First-principles data

PET-OMAD-S (machine-learned potential) run on Li3SbO4 in I4/mmm, +0.8% biaxial strain in the (001) plane finished: energy relative to the unstrained cell = 1.174 meV/atom, mean in-plane stress, positive in tension = 2.502 GPa
DFT-PBE run on CdHgAsCl in R3m finished: lattice constant a = 4.547 Å, lattice constant c = 21.25 Å, density = 5.544 g/cm³, mean distance to the nearest neighbour = 2.634 Å
GLLB-SC run on KAlSiO₄ in P31c, (0001) biaxial strain, ε∥ = -3%, ε⊥ = 0 finished: calculated band gap = 8.85 eV
DFT-r2SCAN run on LaCuSTe in P2₁/c, biaxial ε∥ = -1.5%, (010) plane finished: lattice constant a = 6.413 Å, lattice constant b = 7.867 Å, lattice constant c = 7.398 Å, density = 6.466 g/cm³, mean distance to the nearest neighbour = 2.519 Å, shortest distance from La to its first shell of neighbours = 2.871 Å; vs observed: LaCuSTe (P21/c): a = 6.495, b = 7.769, c = 7.466 Å (153 K, X-ray diffraction, on the paper's own axes)
DFT-PBEsol run on Al₃PAs₂ in P3m1 finished: volume = 22.1 Å³/atom
DFT-r2SCAN run on NbMoN₂ in P3̄m1 (remark: without LO-TO splitting) finished: highest zone-center phonon frequency = 575 cm-1
DFT-PBEsol run on ordered In₀.₅Al₀.₅N in P4̄m2 finished: mean electron effective mass = 0.15 m_e
PBE0@PBE run on 10H-zinc sulfide, -1% [112̄0] uniaxial strain finished: calculated band gap = 4.07 eV; vs observed: unstrained ZnS (β, F-43m): band gap 3.6 eV (0 K)